Q: What does DFT (PBEsol) give for tetragonal ZrO₂ (zirconia) in P4₂/nmc?
A: The lattice parameter a is 3.587 angstrom, the c is 5.176 angstrom, the volumetric mass density is 6.145 g cm⁻³, the average nearest-neighbour interatomic distance is 2.077 angstrom, the minimum first-shell distance around Zr is 2.077 angstrom and the distance from Zr to its farthest first-shell neighbor is 2.077 angstrom.
Experimentally, it has a = 3.599, c = 5.159 Å (powder X-ray diffraction) and a density of 6045 kg/m³, or 6.045 g/cm³ (tetragonal).

Task: estimate the DFT (PBEsol) result for GeTiO4 in P63.
Answer: c 9.439 angstrom and volumetric mass density 2.381 g cm⁻³

Task: estimate the DFT (PBEsol) result for orthorhombic GeSi₂O₆ in C222 (biaxially strained by +1.2% in the (001) plane).
Answer: elastic strain energy 1.452 meV per atom and mean biaxial stress (tension positive) 1.373 GPa

Q: What does MACE-MPA-0 (machine-learned potential) give for rhombohedral Li₂BiSbO₆ in R3?
A: The volume is 12 Å³ per atom.

Q: What does HSE06+D3(BJ) give for Na4SeSO8 in F222?
A: The calculated band gap is 5.9 eV.

Task: estimate the DFT (PBE) result for rock salt barium selenide (biaxially strained by +1.6% in the (001) plane) (remark: without LO-TO splitting).
Answer: maximum zone-center phonon frequency (no LO-TO splitting) 107 cm-1
Experimentally, unstrained BaSe (Fm-3m) has a highest zone-centre phonon of 100 cm⁻¹ (infrared reflection TO mode).

Q: What does rev-vdW-DF2 give for trigonal Mo₂SSe₂Te in P3m1 (biaxially strained by +1.5% in the (0001) plane)?
A: The reciprocal of the direction-averaged inverse hole effective mass is 0.908 m₀, the elastic strain energy is 5.701 meV per atom and the mean biaxial stress (tension positive) is 2.979 GPa.

Task: estimate the r2SCAN meta-GGA result for Heusler TiAlRu₂ in Fm-3m.
Answer: second-order elastic constant C44 98.95 GPa, VRH Poisson's ratio 0.307, longitudinal sound velocity vl (polycrystalline) 6.610 km/s, transverse elastic wave velocity in the polycrystal 3.485 km/s and Debye temperature ΘD from the average sound velocity 482.6 K